MgAg7 [P-6m2] / PET-OMat-S (machine-learned potential) / minimum optical phonon frequency ω_min at the Γ point (imaginary modes negative): 71.42 1/cm
AgAl [P213] / DFT-PBEsol / volume: 16.4 Å³ per atom [lab value: AgAl (R-3m): volume = 17.18 Å³/atom (diffraction)]
manganous sulfide [Cmc21] / DFT-r2SCAN / θ_D^el: 274.5 K [lab value: MnS (NaCl type, Fm-3m): Debye temperature = 299 K (298 K, diffraction, X-ray Debye-Waller factors)]
stumpflite (PtSb), same cell size and shape as MnSb / DFT-PBE / mean distance to the closest neighbouring atom: 2.745 Å / ⟨d⟩ from the Pt site to its 8 NNs: 2.759 Å
AuCs2PBr6 [P4/mmm] / SevenNet-l3i5 (machine-learned potential) / enthalpy of formation: -0.92 eV atom⁻¹
MoSTe [Cm] / PBE0@PBE / computed E_g (direct): 2.119 eV
CuBiF4 [R-3m] / SevenNet-0 (machine-learned potential) (remark: without LO-TO splitting) / highest phonon wavenumber at q = 0 (without LO–TO splitting): 382 1/cm
bismuth iron oxide [R3c] / DFT-PBEsol (remark: not the ground state) / volume: 11.5 Å³ per atom [lab value: volume = 12.48 Å³/atom (diffraction)]
GaInTe2 [I222], under biaxial strain of -1% in the (010) plane / HSE06@PBE (remark: doubtful: the k-points may have missed a band edge, or a crossing of bands) / computed E_g (direct): 0.466 eV
AgAu2In [F-43m] / DFT-r2SCAN / volume: 18.4 Å³ per atom
rutile-type ruthenia / TPSS / average DOS within approximately ±0.2 eV of the Fermi level: 0.522 states/eV per atom
L21-AlNi2Ti / RPBE / elastic stiffness coefficient c44: 87.76 GPa / ν_H: 0.319 / polycrystalline P-wave velocity: 6.229 km s⁻¹ / isotropic aggregate V_S: 3.213 km s⁻¹ / θ_D^el: 453.4 K [lab value: Debye temperature = 411 K (calorimetric, low-temperature specific heat)]
Ge5Sn7 [P3m1] / DFT-PBE (remark: without LO-TO splitting) / highest phonon wavenumber at q = 0 (without LO–TO splitting): 244 1/cm
GeBiSbTe4, two-dimensional crystal / DFT-HSE06 (remark: doubtful) / EA: 4.66 eV
InScYN3 [Cmcm] / PET-OMAD-S (machine-learned potential) / Hill shear modulus: 104.6 GPa / Young's modulus E in the Hill approximation: 259.7 GPa / highest phonon frequency at q = 0 for the cell used in the calculation: 563.7 1/cm / energy relative to the I4mm ordering: -1.982 meV/atom
Mo3W [P-1] / DFT-PBE / volume: 15.8 Å³ per atom
Al3Cu3Ni2 [P4mm], pressure: 5 GPa / DFT-r2SCAN / average DOS within approximately ±0.2 eV of the Fermi level: 0.366 states/eV per atom
ZrCdO2Br2 [P4mm], pressure: 4 GPa / r2SCAN+rVV10 / average electron effective mass: 0.38 m₀
V2TiWO8 [P2/m] / TPSS / net spin moment: 0.28 μ_B/atom
NiAs-type SnCu [P63/mmc] / PET-OMat-S (machine-learned potential) / volume: 19.4 Å³ per atom [lab value: volume = 19.33 Å³/atom (diffraction)]
K2NiF4-type Ca2SiO4 [I4/mmm], +2% biaxial strain in the (110) plane, other dimensions held / DFT-PBEsol / computed E_g (direct): 4.967 eV
SnHfPb2O6 [P4mm], P4mm ordering, 33% unlike pairs / DFT-PBEsol / energy relative to the I4mm ordering: 8.732 meV/atom
ZrHfSi2O8 [I-4m2] / PET-OMat-S (machine-learned potential) / volume: 11.1 Å³ per atom
Ge3Si7 [I-4m2] / GFN1-xTB (tight binding) / volume: 22.6 Å³ per atom
Fe2SSe [P21/m], -2% axial strain in the [100] direction / DFT-PBEsol / maximum local spin moment: 2.666 Bohr magnetons
BST 50/50 [P4mm], +1.2% axial strain in the [100] direction / r2SCAN+D3(BJ) / volume: 12.4 Å³ per atom
AlB4As5 [R3m] / DFT-PBE / computed E_g: 0.00 eV
Pd3Pt2Mn5 [P2/m] / SevenNet-0 (machine-learned potential) / minimum optical phonon frequency ω_min at the Γ point (imaginary modes negative): 56.58 1/cm
SiC [P63mc], -0.8% biaxial strain in the (0001) plane / DFT-PBE / ε_zz (z normal to the (0001) plane): 0.155 %
In3SbP2 [I-4m2] / PET-OMat-S (machine-learned potential) (remark: without LO-TO splitting) / highest phonon wavenumber at q = 0 (without LO–TO splitting): 282 1/cm [lab value: In3SbP2 (alloy, F-43m): highest zone-centre phonon = 295 cm⁻¹ (film, room-temperature Raman scattering)]
VMo2N3 [R32] / DFT-PBE / calculated density: 8.136 g/cc / mean distance to the closest neighbouring atom: 2.134 Å / a: 4.913 Å / unit-cell edge length c: 8.343 Å / ⟨d⟩ from the Mo site to its 6 NNs: 2.153 Å
arsenious sulfide, two-dimensional crystal, uniaxial strain of +1% in the sheet plane, transverse to the shortest primitive vector / HSE06@PBE / E_vac − E_VBM: 6.26 eV